Computed values

GFN1-xTB (tight binding) predicts that orthorhombic Sn2SiGe (space group Imm2) has an arithmetic mean of the Voigt and Reuss shear moduli of 21.80 GPa, an isotropic Young's modulus in the Voigt–Reuss–Hill (VRH) scheme of 58.84 GPa, a maximum zone-centre phonon frequency ω_max of the modelled cell of 370.1 cm^-1, a mixing energy relative to SnGe and SnSi in the Imm2 structure of -54.70 meV atom⁻¹, a VRH Poisson's ratio of 0.349 and a Vickers hardness HV from an empirical formula of 3.292 GPa. EAM (force field) gives L10 PdNi an arithmetic mean of the Voigt and Reuss shear moduli of 49.44 GPa, an isotropic Young's modulus in the Voigt–Reuss–Hill (VRH) scheme of 134.1 GPa, a C11 of 227.1 GPa, a C12 of 94.85 GPa, a C13 of 140.9 GPa and a C33 of 188.5 GPa. SevenNet-l3i5 (machine-learned potential) predicts that TaNb2VP4 (space group Cm) has an arithmetic mean of the Voigt and Reuss shear moduli of 94.38 GPa, an isotropic Young's modulus in the Voigt–Reuss–Hill (VRH) scheme of 243.8 GPa, a maximum zone-centre phonon frequency ω_max of the modelled cell of 386.6 cm^-1 and a mixing energy relative to TaNb3P4 and TaV3P4 in the Cm structure of 13.45 meV atom⁻¹. PET-OMat-S (machine-learned potential) gives orthorhombic MnFe2Pt3Ni6 (space group Pmm2) an arithmetic mean of the Voigt and Reuss shear moduli of 90.86 GPa, an isotropic Young's modulus in the Voigt–Reuss–Hill (VRH) scheme of 227.5 GPa and a VRH Poisson's ratio of 0.252. PET-MAD-S 1.6+D3(BJ) (machine-learned potential) predicts that rhombohedral InGaSe2 (space group R3m) has an arithmetic mean of the Voigt and Reuss shear moduli of 17.88 GPa, an isotropic Young's modulus in the Voigt–Reuss–Hill (VRH) scheme of 44.96 GPa, a C11 of 81.71 GPa, a C12 of 23.51 GPa, a C13 of 12.58 GPa and a C33 of 38.76 GPa. GFN1-xTB (tight binding) gives monoclinic Al4PAs3 (space group Pm) an arithmetic mean of the Voigt and Reuss shear moduli of 30.57 GPa, an isotropic Young's modulus in the Voigt–Reuss–Hill (VRH) scheme of 79.83 GPa, a maximum zone-centre phonon frequency ω_max of the modelled cell of 398.7 cm^-1, a VRH Poisson's ratio of 0.305, a Vickers hardness HV from an empirical formula of 4.617 GPa and a speed of sound (longitudinal, polycrystalline) of 5.577 km/s. PET-OMat-S (machine-learned potential) gives rhombohedral Sn3GeSi4C8 (space group R3m) an arithmetic mean of the Voigt and Reuss shear moduli of 123.4 GPa, an isotropic Young's modulus in the Voigt–Reuss–Hill (VRH) scheme of 295.1 GPa, a C11 of 342.1 GPa, a C12 of 78.10 GPa, a C13 of 58.23 GPa and a C33 of 383.3 GPa. SevenNet-0+D3(BJ) (machine-learned potential) gives tetragonal Na2Li4CdCl8 (space group I4/mmm) an arithmetic mean of the Voigt and Reuss shear moduli of 16.53 GPa, an isotropic Young's modulus in the Voigt–Reuss–Hill (VRH) scheme of 41.80 GPa, a maximum zone-centre phonon frequency ω_max of the modelled cell of 296.5 cm^-1, a VRH Poisson's ratio of 0.264, a speed of sound (longitudinal, polycrystalline) of 4.404 km/s and a polycrystalline shear wave velocity of 2.494 km/s. SevenNet-0 (machine-learned potential) gives Cs2PbCdBrCl5 (space group Pmmm) an arithmetic mean of the Voigt and Reuss shear moduli of 8.67 GPa, an isotropic Young's modulus in the Voigt–Reuss–Hill (VRH) scheme of 23.24 GPa, a maximum zone-centre phonon frequency ω_max of the modelled cell of 224.0 cm^-1, a VRH Poisson's ratio of 0.340, a speed of sound (longitudinal, polycrystalline) of 2.990 km/s and a polycrystalline shear wave velocity of 1.471 km/s. rigid-ion Morse (force field) predicts that rhombohedral Sc2O3 (space group R-3c) has an arithmetic mean of the Voigt and Reuss shear moduli of 99.21 GPa, an isotropic Young's modulus in the Voigt–Reuss–Hill (VRH) scheme of 256.8 GPa, a C11 of 339.5 GPa, a C12 of 149.8 GPa, a C13 of 146.9 GPa and a C33 of 306.1 GPa. Experimentally, Sc2O3 (Ia-3) has a Young's modulus of 228 GPa (polycrystal, 99.8% dense, ultrasonic pulse-echo). Experimentally, Sc2O3 (cubic, Ia-3) has a shear modulus of 90 GPa (293 K). GFN1-xTB (tight binding) gives triclinic AlInGa4P3As3 (space group P1) an arithmetic mean of the Voigt and Reuss shear moduli of 31.51 GPa, an isotropic Young's modulus in the Voigt–Reuss–Hill (VRH) scheme of 81.53 GPa, a maximum zone-centre phonon frequency ω_max of the modelled cell of 377.5 cm^-1, a VRH Poisson's ratio of 0.294, a Vickers hardness HV from an empirical formula of 4.758 GPa and a speed of sound (longitudinal, polycrystalline) of 4.941 km/s. SevenNet-l3i5+D3(BJ) (machine-learned potential) gives rhombohedral Bi2SSeTe (space group R3m) an arithmetic mean of the Voigt and Reuss shear moduli of 17.08 GPa, an isotropic Young's modulus in the Voigt–Reuss–Hill (VRH) scheme of 44.42 GPa, a C11 of 71.23 GPa, a C12 of 29.68 GPa, a C13 of 27.87 GPa and a C33 of 38.42 GPa. MACE-MPA-0 (machine-learned potential) gives rhombohedral SrCaC2O6 (space group R-3) an arithmetic mean of the Voigt and Reuss shear moduli of 26.98 GPa, an isotropic Young's modulus in the Voigt–Reuss–Hill (VRH) scheme of 71.52 GPa, a maximum zone-centre phonon frequency ω_max of the modelled cell of 1397 cm^-1, a VRH Poisson's ratio of 0.325, a speed of sound (longitudinal, polycrystalline) of 5.882 km/s and a polycrystalline shear wave velocity of 2.992 km/s. SevenNet-0 (machine-learned potential) gives HfZrGe2O8 (space group I-4) an arithmetic mean of the Voigt and Reuss shear moduli of 79.64 GPa, an isotropic Young's modulus in the Voigt–Reuss–Hill (VRH) scheme of 211.9 GPa, a C11 of 365.5 GPa, a C12 of 164.3 GPa, a C13 of 134.2 GPa and a C33 of 296.4 GPa. DFT (PBEsol) predicts that SnPbTe2 (space group P4/mmm) has an arithmetic mean of the Voigt and Reuss shear moduli of 29.17 GPa, an isotropic Young's modulus in the Voigt–Reuss–Hill (VRH) scheme of 72.66 GPa, a mixing energy relative to SnTe and PbTe in the Fm-3m structure of 6.983 meV atom⁻¹, a VRH Poisson's ratio of 0.246, a speed of sound (longitudinal, polycrystalline) of 3.398 km/s and a polycrystalline shear wave velocity of 1.973 km/s. MACE-MPA-0+D3(BJ) (machine-learned potential) gives SiGe3C4 (space group P-43m) an arithmetic mean of the Voigt and Reuss shear moduli of 116.9 GPa, an isotropic Young's modulus in the Voigt–Reuss–Hill (VRH) scheme of 287.3 GPa, a mixing energy relative to SiC and GeC in the F-43m structure of 15.56 meV atom⁻¹, a VRH Poisson's ratio of 0.229, a Vickers hardness HV from an empirical formula of 17.65 GPa and a speed of sound (longitudinal, polycrystalline) of 7.980 km/s.